* Al2NP (P-3m1): rVV10 average DOS within approximately ±0.2 eV of the Fermi level 0.312 states/eV per atom, average Fermi velocity 9.510 10⁵ m/s, elastic tensor component C11 179.3 GPa, elastic tensor component C12 125.7 GPa, elastic tensor component C13 43.91 GPa, elastic tensor component C33 344.8 GPa
* yttrium bismuth oxide Y2BiO2 (I4/mmm), -0.75% biaxial strain in the (001) plane: DFT (PBE) (remark: doubtful) average DOS within approximately ±0.2 eV of the Fermi level 0.119 states/eV per atom
* titanium molybdenum silicide TiMoSi2 (Pmm2): DFT (PBEsol) average DOS within approximately ±0.2 eV of the Fermi level 0.462 states/eV per atom, average Fermi velocity 5.138 10⁵ m/s
* intermetallic Co2Cu2Al (Imm2), -1% uniaxial strain along [100]: DFT (PBEsol) average DOS within approximately ±0.2 eV of the Fermi level 0.650 states/eV per atom, electron spin polarization in an energy window around EF -40.82 %, largest local magnetic moment (spin contribution) 1.585 Bohr magnetons, E(ε) − E(0) 0.659 meV/atom
* intermetallic MnCo3 (C2/m): DFT (PBEsol) average DOS within approximately ±0.2 eV of the Fermi level 1.702 states/eV per atom, average Fermi velocity 1.857 10⁵ m/s, electron spin polarization in an energy window around EF 11.15 %, largest local magnetic moment (spin contribution) 1.746 Bohr magnetons; vs lab value: Co0.75Mn0.25 (alloy, Fm-3m): ordered moment = 0.6 μB (for Co, average moment)
* CN4Nb4Ta (Amm2), at 4 GPa: DFT (PBE) average DOS within approximately ±0.2 eV of the Fermi level 0.328 states/eV per atom
* BiFeO3 (R3c): DFT (PBE) (remark: not the ground state) average DOS within approximately ±0.2 eV of the Fermi level 0.535 states/eV per atom, electron spin polarization in an energy window around EF -55.67 %, largest local magnetic moment (spin contribution) 3.435 Bohr magnetons; vs lab value: ordered moment = 4.11 μB (rhombohedrally distorted perovskite, single crystal, for Fe)
* ordered Hf0.5Zr0.5WMo (Imm2), +0.75% biaxial strain in the (001) plane: vdW-DF-C09 average DOS within approximately ±0.2 eV of the Fermi level 0.494 states/eV per atom, E(ε) − E(0) 1.854 meV/atom, average of the two in-plane principal stresses (tension taken as positive) 2.152 GPa
* lead magnesium selenide PbMgSe2 (P-6m2): r2SCAN meta-GGA (remark: doubtful) average DOS within approximately ±0.2 eV of the Fermi level 0.109 states/eV per atom
* KBiNb2O6 (P4/mmm), at 5 GPa: DFT (PBE) average DOS within approximately ±0.2 eV of the Fermi level 0.416 states/eV per atom
* barium phosphide Ba2P (R-3m): PBE+D3(BJ) average DOS within approximately ±0.2 eV of the Fermi level 0.619 states/eV per atom, average Fermi velocity 3.062 10⁵ m/s
* fluorite-type Al2Cu: WC+SOC average DOS within approximately ±0.2 eV of the Fermi level 0.284 states/eV per atom, average Fermi velocity 11.28 10⁵ m/s